Calculated properties

According to GGA-PBE, ZrHfGe2O8 in Pm, No. 6 has a formation energy of -2.5 eV per atom.
According to r²SCAN+rVV10, TiSSe in P-3m1 has a volume of 21 Å³ per atom.
According to GGA-PBE, HgPbSeTe in R3m, No. 160 has a density of states within about 0.2 eV of the Fermi level of 0.268 states/eV per atom and a mean Fermi velocity of 5.986 10⁵ m/s.
At the PBE+D3(BJ) level, VReS4 in P-3m1 shows a theoretical band gap of 0.0 eV.
According to GGA-PBEsol, ZnAg3 in P63/mmc has a density of states within about 0.2 eV of the Fermi level of 0.241 states/eV per atom.
At the GGA-PBEsol level, gamma-phosphorus(V) nitride (uniaxially strained by -2.4% along [001]) shows a lattice constant a of 2.620 Å, a lattice constant b of 12.95 Å, a lattice constant c of 4.304 Å, a density of 3.705 g/cm³, a mean distance to the nearest neighbour of 1.664 Å and a shortest distance from N to its first shell of neighbours of 1.582 Å. In the lab, P3N5 (Imm2) shows a = 2.613 Å (powder XRD, on the paper's own axes). In the lab, unstrained P3N5 (γ, Imm2) shows a density of 3.65 g/cm³.
According to GGA-PBEsol, Ir2Pt3PdSi3 in Amm2 (on the lattice of Co2Pt3PdSi3) has a mean distance to the nearest neighbour of 2.395 Å and a mean distance from the Ir site to its 11 nearest neighbours of 2.697 Å.
At the RPBE level, GePbCSn in P3m1, No. 156 shows a volume of 26 Å³ per atom.
According to r²SCAN, Ga8LiNa in C2/m, No. 12 has a volume of 19 Å³ per atom.
At the PBE+D2 level, bcc elemental tin (remark: doubtful) shows an energy relative to the Pm-3m structure of -65.06 meV/atom.
According to r²SCAN+SOC, cubic lithium iodide (at p = 1 GPa) has a volume of 26 Å³ per atom. Experiment gives LiI (Fm-3m) at ambient pressure a volume of 27.00 Å³/atom (diffraction).
At the SevenNet-0 (machine-learned potential) level, CdZnS2 in R-3m shows a volume of 19 Å³ per atom.
At the GGA-PBE level, tantalum(V) oxide in Cmmm, No. 65 shows a formation energy of -2.8 eV per atom. Experimentally, Ta2O5 (phase not stated) has a formation enthalpy of -2047 kJ/mol (298 K).
At the GGA-PBE level, SnAuCu2 in F-43m, No. 216 (remark: without LO-TO splitting) shows a highest zone-center phonon of 152 cm⁻¹.
At the DFT-LDA level, CsRbClI in P4mm (-1.2% biaxial strain in the (001) plane) (remark: doubtful) shows a hole mass (harmonic mean over directions) of 1.130 m_e.
At the GGA-PBEsol level, Sn3SeTe2 in P-3m1, No. 164 (+1.2% biaxial strain parallel to (0001)) (remark: without LO-TO splitting) shows a highest zone-center phonon of 139 cm⁻¹.